Calculated properties

Q: What does DFT-HSE06 give for La2ScAlO6 [C2/m]?
A: The unit-cell parameter a is 9.558 Å, the lattice parameter b is 5.513 Å, the unit cell dimension c is 5.561 Å, the ρ is 6.172 g/cm^3, the average nearest-neighbor distance ⟨d_NN⟩ is 2.024 Å and the conventional unit cell angle β is 125.1 degrees.

Q: What does DFT-r2SCAN give for rhombohedral C2 N2 Ta1 Zr3 [R3̄m, no. 166]?
A: The unit-cell parameter a is 3.242 Å, the unit cell dimension c is 31.79 Å, the ρ is 8.722 g/cm^3 and the average nearest-neighbor distance ⟨d_NN⟩ is 2.278 Å.

Task: estimate the DFT-HSE06 result for rhombohedral Hf3 O15 Pb5 Ti2 [R3m, no. 160] (at 5 GPa).
Answer: unit-cell parameter a 5.667 Å, unit cell dimension c 35.11 Å, ρ 9.727 g/cm^3, average nearest-neighbor distance ⟨d_NN⟩ 2.056 Å, shortest bond length from Pb to its first coordination sphere 2.434 Å and maximum distance from Pb to its first-shell neighbors 2.547 Å

Q: What does DFT-r2SCAN give for MnCo4Pd [P2/m]?
A: The unit-cell parameter a is 4.389 Å, the lattice parameter b is 2.641 Å, the unit cell dimension c is 6.303 Å, the ρ is 9.033 g/cm^3, the average nearest-neighbor distance ⟨d_NN⟩ is 2.469 Å and the conventional unit cell angle β is 92.39 degrees.

Q: What does DFT-PBEsol give for tetragonal Cu1 Mn2 Rh5 [I4/mmm, no. 139] (at 4 GPa) (remark: not the ground state)?
A: The unit-cell parameter a is 5.283 Å, the unit cell dimension c is 7.325 Å, the ρ is 11.18 g/cm^3, the average nearest-neighbor distance ⟨d_NN⟩ is 2.616 Å, the shortest bond length from Cu to its first coordination sphere is 2.616 Å and the maximum distance from Cu to its first-shell neighbors is 2.641 Å.

Task: estimate the DFT-r2SCAN result for orthorhombic Nb1 Ni1 [Pmma, no. 51] (+1.2% uniaxial strain along [001]).
Answer: unit-cell parameter a 4.351 Å, lattice parameter b 2.688 Å, unit cell dimension c 4.821 Å, ρ 8.929 g/cm^3, average nearest-neighbor distance ⟨d_NN⟩ 2.632 Å and shortest bond length from Ni to its first coordination sphere 2.632 Å

Q: What does DFT-r2SCAN give for cubic Co2 Ge1 Si3 [Pn3̄m, no. 224]?
A: The unit-cell parameter a is 5.378 Å, the ρ is 5.867 g/cm^3 and the average nearest-neighbor distance ⟨d_NN⟩ is 2.329 Å.

Task: estimate the DFT-HSE06 result for BaPdO3 [P63/mmc].
Answer: unit-cell parameter a 5.705 Å, unit cell dimension c 5.244 Å, ρ 6.555 g/cm^3 and average nearest-neighbor distance ⟨d_NN⟩ 2.166 Å

Task: estimate the DFT-PBEsol result for rhombohedral Ir1 Ni3 V4 [R3̄m, no. 166].
Answer: unit-cell parameter a 4.107 Å, unit cell dimension c 20.14 Å, ρ 9.688 g/cm^3, average nearest-neighbor distance ⟨d_NN⟩ 2.390 Å, shortest bond length from Ir to its first coordination sphere 2.611 Å and maximum distance from Ir to its first-shell neighbors 2.729 Å

Task: estimate the DFT-r2SCAN result for PbSnTe2 [P4/mmm].
Answer: unit-cell parameter a 4.564 Å, unit cell dimension c 6.470 Å, ρ 7.161 g/cm^3, average nearest-neighbor distance ⟨d_NN⟩ 3.227 Å, shortest bond length from Pb to its first coordination sphere 3.227 Å and maximum distance from Pb to its first-shell neighbors 3.235 Å

Task: estimate the DFT-r2SCAN result for PrMo2Si2C [P4/mmm] (-0.75% biaxial strain in the (001) plane).
Answer: unit-cell parameter a 4.192 Å, unit cell dimension c 5.470 Å, ρ 6.926 g/cm^3, average nearest-neighbor distance ⟨d_NN⟩ 2.310 Å, shortest bond length from Mo to its first coordination sphere 2.096 Å and maximum distance from Mo to its first-shell neighbors 2.096 Å
In the lab, unstrained PrMo2Si2C (P4/mmm) shows a = 4.214, c = 5.409 Å (295 K, diffraction).

Task: estimate the DFT-r2SCAN result for tetragonal Co1 Ge2 V1 [P4/nmm, no. 129] (+0.5% biaxial strain in the (001) plane).
Answer: unit-cell parameter a 3.648 Å, unit cell dimension c 8.129 Å, ρ 7.830 g/cm^3, average nearest-neighbor distance ⟨d_NN⟩ 2.473 Å, shortest bond length from Co to its first coordination sphere 2.323 Å and maximum distance from Co to its first-shell neighbors 2.787 Å

Q: What does DFT-PBEsol give for L10 NiFe [P4/mmm]?
A: The unit-cell parameter a is 2.467 Å, the unit cell dimension c is 3.534 Å, the ρ is 8.844 g/cm^3, the average nearest-neighbor distance ⟨d_NN⟩ is 2.467 Å, the shortest bond length from Ni to its first coordination sphere is 2.467 Å and the maximum distance from Ni to its first-shell neighbors is 2.483 Å.
In the lab, it shows a = 2.533, c = 3.582 Å (tetrataenite, X-ray diffraction). In the lab, NiFe (tetrataenite, P4/mmm) shows a density of 8.275 g/cm³ (calculated from cell).

Q: What does DFT-r2SCAN give for tetragonal Ag2 Cu2 O3 [I4₁/amd, no. 141] (at 3 GPa)?
A: The unit-cell parameter a is 5.817 Å, the unit cell dimension c is 10.71 Å, the ρ is 7.165 g/cm^3, the average nearest-neighbor distance ⟨d_NN⟩ is 1.955 Å, the shortest bond length from O to its first coordination sphere is 1.897 Å and the maximum distance from O to its first-shell neighbors is 2.060 Å.
Experiment gives Ag2 Cu2 O3 (I41/amd) at ambient pressure a = 5.898, c = 10.714 Å (single crystal, single-crystal X-ray diffraction).

Q: What does DFT-r2SCAN give for Sr2CuO3 [Immm] (+3% biaxial strain in the (100) plane)?
A: The unit-cell parameter a is 3.457 Å, the lattice parameter b is 4.052 Å, the unit cell dimension c is 13.00 Å, the ρ is 5.229 g/cm^3, the average nearest-neighbor distance ⟨d_NN⟩ is 2.176 Å and the shortest bond length from Sr to its first coordination sphere is 2.565 Å.
Experimentally, Sr2CuO3 (Immm) has a = 3.496 Å (X-ray powder diffraction, on the paper's own axes).

Q: What does DFT-r2SCAN give for InGa5B2P8 [R3m] (+1.6% uniaxial strain along [0001])?
A: The unit-cell parameter a is 3.729 Å, the unit cell dimension c is 75.35 Å, the ρ is 4.023 g/cm^3, the average nearest-neighbor distance ⟨d_NN⟩ is 2.234 Å, the shortest bond length from B to its first coordination sphere is 1.970 Å and the maximum distance from B to its first-shell neighbors is 1.972 Å.